## SnSi₃C₄ (Amm2, No. 38), +1.6% [100] uniaxial strain, lateral dimensions fixed
HSE06@PBE results
theoretical smallest valence-to-conduction band gap at the same k-point: 2.175 eV

## Li8HfO6 (R-3), -0.8% biaxial strain in the (0001) plane
HSE06@PBE results
theoretical smallest valence-to-conduction band gap at the same k-point: 7.551 eV

## Be₃CS (P3m1, No. 156), biaxially strained by -3.6% in the (0001) plane
PBE+D3(BJ) results
theoretical smallest valence-to-conduction band gap at the same k-point: 1.997 eV

## SnC (P6₃mc, No. 186), uniaxial strain ε = +1.5% along [11̄00]
PBEsol results
theoretical smallest valence-to-conduction band gap at the same k-point: 0.798 eV

## In₃PAs₂ (P3m1, No. 156)
HSE06 results
theoretical smallest valence-to-conduction band gap at the same k-point: 0.195 eV
expt.: In3PAs2 (alloy, F-43m): band gap = 0.7 eV (0 K, transmission edge and photoluminescence)

## Ba₂ZrTiO₆ (P4mm, No. 99)
HSE06 results
remark: doubtful: the cell may not be fully relaxed
theoretical smallest valence-to-conduction band gap at the same k-point: 3.523 eV

## MgPb₂S₃ (Pmn2₁, No. 31)
LDA results
theoretical smallest valence-to-conduction band gap at the same k-point: 0.851 eV

## zincblende CdS
B3PW91 results
theoretical smallest valence-to-conduction band gap at the same k-point: 2.336 eV
expt.: band gap = 2.4 eV (zincblende, 300 K, direct)

## trigonal Sb₂Ge₂Te₅
vdW-DF-cx results
theoretical smallest valence-to-conduction band gap at the same k-point: 0.226 eV
expt.: optical gap = 0.5 eV (hexagonal)

## InAl₂N₃ (Cmc2₁, No. 36)
PBE results
theoretical smallest valence-to-conduction band gap at the same k-point: 2.161 eV

## SiGe5N8 (Pm), -0.75% biaxial strain in the (010) plane
HSE06@PBE results
theoretical smallest valence-to-conduction band gap at the same k-point: 4.203 eV

## SiO2 (P6422), +0.8% biaxial strain in the (0001) plane
HSE06@PBE results
theoretical smallest valence-to-conduction band gap at the same k-point: 7.662 eV
expt.: unstrained SiO2 (P42/mnm): optical gap = 8.75 eV (single crystal, 290 K, optical absorption threshold)

## rutile GeO₂ (P4₂/mnm, No. 136), ε_biax = -3% in the (001) plane, all other strains zero
RPBE results
theoretical smallest valence-to-conduction band gap at the same k-point: 1.071 eV
expt.: unstrained GeO2 (rutile, P42/mnm): band gap = 4.68 eV (10 K, optical absorption)

## SrI₂ (Pnma, No. 62), +1.5% [100] uniaxial strain, lateral dimensions fixed
PBE results
theoretical smallest valence-to-conduction band gap at the same k-point: 3.779 eV

## RuSi (F-43m)
GW (G0W0 from PBEsol) results
theoretical smallest valence-to-conduction band gap at the same k-point: 0.764 eV
expt.: RuSi (P213): band gap = 0.26 eV (electrical transport)

## SnSi₄C₅ (P3m1, No. 156), at 1.5 GPa
GW (G0W0 from PBE) results
theoretical smallest valence-to-conduction band gap at the same k-point: 3.034 eV

## YPtSb (F-43m)
HSE06 results
theoretical smallest valence-to-conduction band gap at the same k-point: 1.019 eV
expt.: band gap = 0.16 eV (high-temperature resistivity)

## Al₃B₅N₈ (Imm2, No. 44)
r2SCAN results
theoretical smallest valence-to-conduction band gap at the same k-point: 2.811 eV

## Ta₃NbO₁₀ (Pm, No. 6), at 5 GPa
HSE06@PBE results
theoretical smallest valence-to-conduction band gap at the same k-point: 4.574 eV

## LuAlO3 (R-3c)
revPBE+D3(BJ) results
theoretical smallest valence-to-conduction band gap at the same k-point: 5.209 eV

## AlB₃N₄ (P6̄m2, No. 187), at 4 GPa
PBE0 results
theoretical smallest valence-to-conduction band gap at the same k-point: 5.718 eV

## HgZnSeTe (P3m1)
PBE0 results
theoretical smallest valence-to-conduction band gap at the same k-point: 1.320 eV

## HfZrGeTiO₈ (I4̄, No. 82)
HSE06 results
theoretical smallest valence-to-conduction band gap at the same k-point: 5.196 eV

## Ba2HfPbO6 (P4/mmm)
HSE06 results
theoretical smallest valence-to-conduction band gap at the same k-point: 3.142 eV

## cubic LaAlO₃, biaxially strained by -1% in the (111) plane
rSCAN results
theoretical smallest valence-to-conduction band gap at the same k-point: 4.066 eV
expt.: unstrained LaAlO3 (perovskite, R-3c): band gap = 5.6 eV

## ScPbPBr₂ (P6̄m2, No. 187)
GW (G0W0 from PBE) results
theoretical smallest valence-to-conduction band gap at the same k-point: 1.607 eV

## rutile-type ZrO₂ (P4₂/mnm, No. 136), ε_biax = -2.25% in the (001) plane, all other strains zero
PBE results
theoretical smallest valence-to-conduction band gap at the same k-point: 3.722 eV
expt.: unstrained ZrO2 (monoclinic, P21/c): smallest direct gap = 5.3 eV (electron energy loss spectroscopy)

## MgZnO₂ (Pmn2₁, No. 31), uniaxial strain ε = -1% along [010]
HSE06@PBE results
theoretical smallest valence-to-conduction band gap at the same k-point: 3.547 eV
expt.: MgZnO2 (alloy, P63mc): band gap = 4.5 eV (film)

## wurtzite AlP (P6₃mc, No. 186), uniaxial strain ε = -2% along [11̄00]
PBE0 results
theoretical smallest valence-to-conduction band gap at the same k-point: 3.973 eV
expt.: unstrained AlP (zincblende, F-43m): smallest direct gap = 3.62 eV (300 K, excitonic gap, photoluminescence)

## Sn2ZrTiO6 (P4mm)
GW (G0W0 from PBEsol) results
theoretical smallest valence-to-conduction band gap at the same k-point: 3.262 eV

## zincblende ZnO
GW (G0W0 from PBE) results
theoretical smallest valence-to-conduction band gap at the same k-point: 1.883 eV
expt.: band gap = 3.27 eV (zinc blende)

## GaSBr (Pmmn), -3.6% uniaxial strain along [010]
HSE06@PBE results
theoretical smallest valence-to-conduction band gap at the same k-point: 2.096 eV